Formula & Symmetry & Case & expt. & Theory & Remark & Result \\
\hline
SnGePb$_{14}$ & P$\bar{4}$m2 & - & - & GGA-PBEsol & - & volume per atom 39.5 Å^3/atom \\
indium gallium aluminum nitride (InGaAl₂N₄) & I4̄ & at a pressure of 5 GPa & - & HSE06@PBE & - & calculated band gap 3.48 eV \\
HfTaVN$_{3}$ & P3m1 & lattice fixed to that of HfTaNbN$_{3}$ & - & GGA-PBE & - & electronic DOS in a window of about ±0.2 eV centered on the Fermi energy 0.643 states/eV per atom \\
MgCdHg3ZnTe6 & P1 & +3.6% uniaxial strain along [010] & - & PET-OMAD-S (machine-learned potential) & - & E$_{strained}$ − E$_{unstrained}$ 4.961 meV atom⁻¹; applied uniaxial stress (σ > 0 for tension) 1.373 GPa \\
CaTi$_{2}$O$_{4}$ & Cmcm & [010] axis strained uniaxially by -0.8% & - & GFN1-xTB (tight binding) & - & electronic DOS in a window of about ±0.4 eV centered on the Fermi energy 0.720 states/eV per atom; E$_{strained}$ − E$_{unstrained}$ 0.345 meV atom⁻¹; applied uniaxial stress (σ > 0 for tension) -2.671 GPa \\
CrSeO$_{4}$ & C2/c & - & - & GGA-PBEsol & - & largest local magnetic moment (spin contribution) 3.533 μ_B \\
Mo$_{3}$NbN$_{4}$ & Pm$\bar{3}$m & - & - & GGA-PBE & - & lowest q = 0 optical phonon frequency ν$_{opt}$ (minus sign if imaginary) -335.1 cm^-1 \\
PtPd$_{2}$NiSi$_{4}$ & Pm & at p = 4.5 GPa & - & GGA-PBE & - & electronic DOS in a window of about ±0.2 eV centered on the Fermi energy 0.275 states/eV per atom \\
Ba$_{2}$SnTiO$_{6}$ & P4/mmm & - & - & GGA-PBEsol & - & cell length a 5.732 angstrom; c-axis length 4.073 angstrom; ρ 6.667 g/cm3; avg. NN distance r$_{NN}$ 2.169 angstrom; shortest Sn–X distance (X in the first shell) 2.037 angstrom; first-shell Sn bond distance (max.) 2.082 angstrom \\
Al$_{4}$B$_{3}$P$_{7}$ & Cm & (001) in-plane biaxial strain of +1%, no out-of-plane cell relaxation & - & GGA-PBE & doubtful & electron effective mass 0.34 m_e \\
wurtzite copper(I) chloride & P6$_{3}$mc & ε$_{biax}$ = +1% in the (0001) plane & - & PET-OMat-S (machine-learned potential) & - & E$_{strained}$ − E$_{unstrained}$ 0.704 meV atom⁻¹; mean in-plane normal stress in the tension-positive convention 0.597 GPa \\
monoclinic NiTi & - & - & - & GGA-PBEsol & - & electronic DOS in a window of about ±0.2 eV centered on the Fermi energy 0.719 states/eV per atom; mean Fermi velocity ⟨v$_{F}$⟩ 1.988 10⁵ m/s \\
LiAg$_{2}$Cd & Fm$\bar{3}$m & lattice fixed to that of ScAg$_{2}$Cd & - & RPBE & - & electronic DOS in a window of about ±0.2 eV centered on the Fermi energy 0.353 states/eV per atom; mean Fermi velocity ⟨v$_{F}$⟩ 10.56 10⁵ m/s \\
Ga$_{4}$P$_{2}$AsSb & I$\bar{4}$ & ε$_{biax}$ = +1.6% in the (110) plane & - & GGA-PBEsol & - & lattice strain perpendicular to the (110) planes -0.828 % \\
NbSiCSn & R3m & - & - & GGA-PBE & - & electronic DOS in a window of about ±0.2 eV centered on the Fermi energy 0.580 states/eV per atom; mean Fermi velocity ⟨v$_{F}$⟩ 4.471 10⁵ m/s \\
HfSn$_{4}$S$_{10}$ & P$\bar{3}$m1 & - & - & HSE06 & - & calculated minimum direct band gap 2.342 eV \\
WVSe$_{4}$ & P$\bar{6}$m2 & lattice fixed to that of WMoSe$_{4}$ & - & rev-vdW-DF2 & - & net spin moment 0.15 μ_B/atom \\
SnGeBi4Se8 & C2/m & - & - & rVV10 & - & ρ 6.806 g/cm3; avg. NN distance r$_{NN}$ 2.911 angstrom; cell length a 26.33 angstrom; lattice parameter b 4.218 angstrom; c-axis length 7.321 angstrom; conventional unit cell angle β 95.41 deg \\
EuZn$_{2}$CSe & P3m1 & - & - & MACE-MPA-0 (machine-learned potential) & - & bulk modulus B 76 GPa \\
NaCl-type cesium bromide & - & - & CsBr (CsCl structure, Pm-3m): transverse speed of sound = 1.393 km/s (polycrystal, derived from elastic constants and density, VRH average); CsBr (CsCl type, Pm-3m): Debye temperature = 151 K (298 K) & GGA-PBE & - & aggregate shear-wave velocity V$_{S}$ 1.210 km/s; elastic Debye temperature θ$_{D}$ 108.8 K \\
C & Fd-3m & - & shear modulus = 540 GPa (diamond, 298 K, polycrystalline average), Young's modulus = 1140 GPa (single crystal, GHz ultrasonic interferometry), C11 = 1076.4 GPa (cubic, 298 K), C12 = 124 GPa (diamond, single crystal, 298 K), C44 = 576.8 GPa (diamond structure) & GGA-PBE & - & G$_{Hill}$ 520.7 GPa; modulus of elasticity (Hill average) 1113 GPa; single-crystal elastic constant C11 1053 GPa; single-crystal elastic constant C12 119.0 GPa; single-crystal elastic constant C44 560.0 GPa \\
B$_{6}$N$_{5}$P & Amm2 & - & - & GFN1-xTB (tight binding) & - & volume per atom 9.7 Å^3/atom \\
TiW$_{3}$Co$_{8}$ & P$\bar{4}$m2 & - & - & GGA-PBE & doubtful: the run may have ended in a false, metastable or unconverged electronic or spin state & net spin moment 0.00 μ_B/atom \\
LuRu$_{3}$Si$_{2}$ & P6/mmm & - & - & PET-MAD-S 1.6 (machine-learned potential) & - & single-crystal elastic constant C44 118.3 GPa; ν (Hill average) 0.281; longitudinal sound velocity v$_{l}$ (polycrystalline) 5.916 km/s; aggregate shear-wave velocity V$_{S}$ 3.262 km/s; elastic Debye temperature θ$_{D}$ 434.0 K \\